DFT results

compound, symmetry, case, functional, remark, result, experiment
ordered In0.5Al0.5P0.5Sb0.5, No. 160, -, DFT (PBEsol), -, formation energy from the elements -0.14 eV per atom, -
LiSb3O4Cl2, No. 38, +2% (100) biaxial strain, HSE06 hybrid DFT, without LO-TO splitting, top zone-centre optical mode 586 cm-1, -
Al2SiS, No. 122, -, r2SCAN meta-GGA, -, directionally averaged hole effective mass (harmonic mean) 0.597 m_e, -
TiAuZnIn, No. 216, -, SCAN+rVV10, -, formation energy from the elements -0.24 eV per atom, -
HfS3, No. 11, uniaxial [010] strain of -4.5%, rev-vdW-DF2, -, calculated Eg^dir 0.727 eV, "HfS3 (monoclinic ZrSe3-type, P21/m): smallest direct gap 2.3 eV (nanostructure, UV-vis-NIR absorption)"
ordered AlP0.125As0.875, No. 160, -, DFT (PBEsol), -, electron band mass 0.32 m_e, -
Zn2SnPbSb4, No. 82, -, optB86b-vdW, -, mean density of states in a window of roughly ±0.2 eV centred on EF 0.091 states/eV per atom, -
VP, No. 63, -, TM, -, V/N 12.4 Å³/atom, VP (P63/mmc): volume 13.62 Å³/atom (diffraction)
CuNiIn3, P3m1, -, DFT-LDA, -, formation energy from the elements -0.14 eV per atom, -
TiPS, No. 129, -, r2SCAN meta-GGA, -, V/N 14.8 Å³/atom, -
HfSn2C3, No. 156, -, DFT (PBEsol), -, electron band mass 0.58 m_e, -
Pb3SnS2Se2, No. 65, -, PET-MAD-S 1.6 (machine-learned potential), -, lowest zone-center optical phonon frequency (negative if imaginary) -99.83 cm-1, -
GaSb3Se4Te2, No. 160, -0.8% (0001) biaxial strain, r2SCAN+rVV10, -, mean density of states in a window of roughly ±0.2 eV centred on EF 0.068 states/eV per atom; energy difference ΔE with respect to the unstrained lattice 1.054 meV atom⁻¹; average in-plane stress (tensile positive) -0.747 GPa, -
BaTe3, No. 63, -, MS2, doubtful: it includes the strain energy of another functional's geometry, formation energy from the elements -0.89 eV per atom, -
SnFe3Ge2, No. 191, uniaxial [11-20] strain of -1.5%, BEEF-vdW, -, magnetic moment 0.82 μ_B/atom, -
MgVFe4, No. 216, lattice parameters set to MgTiFe4 values, r2SCAN meta-GGA, doubtful, magnetic moment 1.17 μ_B/atom, -